{"compound": "MgCu2", "space_group": "Fd-3m", "experiment": "shear modulus = 36 GPa (Voigt average from measured stiffnesses), C11 = 123 GPa, C12 = 71.7 GPa", "method": "r²SCAN+D3", "isotropic shear modulus [GPa]": 44.4, "isotropic Young's modulus [GPa]": 117, "isotropic Poisson's ratio": 0.323, "elastic constant C11 [GPa]": 157, "elastic constant C12 [GPa]": 87.8, "elastic constant C13 [GPa]": 87.8}
{"compound": "bcc sodium", "experiment": "shear modulus = 2.1 GPa (Voigt-Reuss-Hill average of measured elastic constants), Young's modulus = 3.9 GPa (polycrystal, 295 K, nanoindentation), Poisson's ratio = 0.342 (bcc), C12 = 6.25 GPa (single crystal, 298 K)", "method": "LAK", "isotropic shear modulus [GPa]": 2.98, "isotropic Young's modulus [GPa]": 7.96, "isotropic Poisson's ratio": 0.335, "elastic constant C12 [GPa]": 7.5, "elastic constant C13 [GPa]": 7.5}
{"compound": "α-germanium monotelluride", "space_group": "R3m", "experiment": "shear modulus = 23.4 GPa (ultrasonic pulse-echo time of flight), Young's modulus = 50.9 GPa (resonant ultrasound spectroscopy at room temperature), Poisson's ratio = 0.27 (resonant ultrasound spectroscopy at room temperature)", "method": "AM05", "isotropic shear modulus [GPa]": 31.2, "isotropic Young's modulus [GPa]": 73.9, "isotropic Poisson's ratio": 0.186, "elastic constant C11 [GPa]": 101, "elastic constant C12 [GPa]": 16.1, "elastic constant C13 [GPa]": 22.1}